Simulation summary

[DFT-PBEsol] NaMgAs (F-43m): volume = 22.9 Å³ per atom [experimental value: NaMgAs (P4/nmm): volume = 23.18 Å³/atom (diffraction)]
[DFT-HSE06] HfTi2Mg (P4/mmm): volume = 19.0 Å³ per atom
[PET-OMat-S (machine-learned potential)] Li2CrOCl5 (Cm): volume = 23.1 Å³ per atom
[SevenNet-0 (machine-learned potential)] Cd2Sn2SSe3 (P3m1): volume = 32.3 Å³ per atom
[r2SCAN+D3(BJ)] Zr4P2SeS3 (Pm): volume = 21.2 Å³ per atom
[rSCAN] cubic BaFeO3, at a pressure of 6 GPa: volume = 11.8 Å³ per atom [experimental value: BaFeO3 (R3m) at ambient pressure: volume = 13.08 Å³/atom (293 K, diffraction)]
[DFT-PBEsol] MgHg2Zn3Se6 (P3m1): volume = 25.1 Å³ per atom
[SevenNet-0 (machine-learned potential)] infinite-layer CaCuO2, uniaxial strain ε = +2% along [100]: volume = 12.1 Å³ per atom
[DFT-PBEsol] Fr2CuAgO4 (Amm2): volume = 23.6 Å³ per atom
[DFT-HSE06] Cu2SiSe3 (Imm2), at a pressure of 2 GPa: volume = 20.5 Å³ per atom
[r2SCAN+D3(BJ)-ATM] VPdGeSi (Pmn21): volume = 14.5 Å³ per atom
[DFT-PBEsol] TiAl3-type VPt3, uniaxial strain ε = +1.5% along [110]: volume = 14.5 Å³ per atom [experimental value: unstrained VPt3 (I4/mmm): volume = 14.58 Å³/atom (diffraction)]
[DFT-r2SCAN] FeCu2In4 (I4/mmm) (remark: not the ground state): volume = 18.3 Å³ per atom
[DFT (LDA)] Ba3SrTa2O9 (P-3m1): volume = 14.9 Å³ per atom [experimental value: Ba3SrTa2O9 (P63/mmc): volume = 16.34 Å³/atom (diffraction)]
[DFT-r2SCAN] strontium selenide (SrSe) (R3m): volume = 31.2 Å³ per atom [experimental value: SrSe (Fm-3m): volume = 30.23 Å³/atom (diffraction)]
[DFT-PBEsol] Sn4As7N (R3): volume = 22.3 Å³ per atom
[rMS-RPBEl] AlGaSe3 (Cc): volume = 29.4 Å³ per atom
[DFT-PBEsol] KB3S5 (P1), uniaxial strain ε = -2.4% along [010]: volume = 20.1 Å³ per atom
[rMS-RPBEl] Sr2CuO3 (Immm), +1% biaxial strain in the (010) plane: volume = 15.3 Å³ per atom [experimental value: unstrained Sr2CuO3 (Immm): volume = 14.54 Å³/atom (diffraction)]
[MACE-MPA-0 (machine-learned potential)] Au2NiSn (P4/mmm): volume = 17.4 Å³ per atom
[SevenNet-0 (machine-learned potential)] InAl2P3 (Imm2), ε_biax = +1.2% in the (001) plane: volume = 22.7 Å³ per atom
[HISS] Lu2NiZn (Amm2): volume = 20.6 Å³ per atom
[DFT-r2SCAN] Ca2Cu2PAs (P-6m2): volume = 19.1 Å³ per atom
[DFT (LDA)] Ta2C (P-31m): volume = 13.4 Å³ per atom [experimental value: Ta2C (P-3m1): volume = 13.77 Å³/atom (293 K, diffraction)]